According to PBEsol, Cd5HgS5Se (space group P31m) has a volume of 25.3 Å^3/atom.
Experimentally, In1 S1 (Pnnm) has a volume of 23.29 Å³/atom (diffraction). According to PET-OMAD-S (machine-learned potential), In1 S1 (space group I4/mcm) has a volume of 24.0 Å^3/atom.
At the PET-OMat-S+D3(BJ) (machine-learned potential) level, K3RbCr2O8 (space group P-3m1) shows a volume of 18.8 Å^3/atom.
At the PBE level, Hg5 S1 Se2 Te2 (space group R3m) shows a volume of 32.4 Å^3/atom.
In the lab, As1 Nb1 (I41md) shows a volume of 17.39 Å³/atom (diffraction). According to r2SCAN, As1 Nb1 (space group I4$_{1}$md) has a volume of 17.6 Å^3/atom.
According to MACE-MPA-0 (machine-learned potential), Cd1 Hg1 S1 Te1 (space group P4/mmm) has a volume of 25.6 Å^3/atom.
In the lab, LiTaO3 (R3c) shows a volume of 10.56 Å³/atom (diffraction). According to PET-OMat-S (machine-learned potential), LiNbO3-type LiTaO$_{3}$ has a volume of 10.8 Å^3/atom.
At the r2SCAN level, Mo1 Pb2 (space group P6$_{2}$22) shows a volume of 22.1 Å^3/atom.
According to PET-OMat-S (machine-learned potential), Fe1 O6 Os1 Sr2 (space group Fm-3m) has a volume of 12.5 Å^3/atom.
At the MACE-MPA-0+D3(BJ) (machine-learned potential) level, Bi1 Na2 O4 Sb1 (space group C2) (C2 order with 67% unlike pairs) shows a volume of 15.2 Å^3/atom.
According to PBE, Ag1 Au1 Ce4 Cu2 (space group Pmmm) has a volume of 22.2 Å^3/atom.
Experiment gives unstrained BN (F-43m) a volume of 5.91 Å³/atom (diffraction). According to PET-OMAD-S (machine-learned potential), wurtzite BN (-2.4% uniaxial strain along [1-100]) has a volume of 5.8 Å^3/atom.
At the LDA level, Ge1 In2 O7 Si1 (space group Cm) shows a volume of 12.1 Å^3/atom.
As measured, Ge (Fd-3m) has a volume of 22.64 Å³/atom (298 K, diffraction). At the PET-OMAD-S (machine-learned potential) level, 2H-Ge shows a volume of 22.8 Å^3/atom.
According to GFN1-xTB (tight binding), Ge1 N4 Si2 (space group Pm) (-2.4% biaxial strain in the (001) plane) has a volume of 11.5 Å^3/atom.
At the LDA level, RhCoAl4 (space group P4/mmm) shows a volume of 15.3 Å^3/atom.